scandium indium nitride (ScInN2) in No. 166 was studied in DFT (LDA), where its theoretical bandgap energy equals 1.80 eV.
rhombohedral GeTe was studied in HSE06@PBE, where its theoretical bandgap energy equals 0.76 eV. When it is measured, the band gap is 0.6 eV (distorted rock salt).
Within DFT (r2SCAN), AlB2-type YB2 is found to have an electron-phonon resistivity at 300 K of 14.7 μΩ cm. Experimentally, it has a resistivity of 39 μΩ cm (300 K).
rock-salt CaSe in Fm-3m (+2.4% biaxial strain in the (001) plane) was studied in DFT-PBEsol, where its average volume per atom equals 26.2 A^3/atom.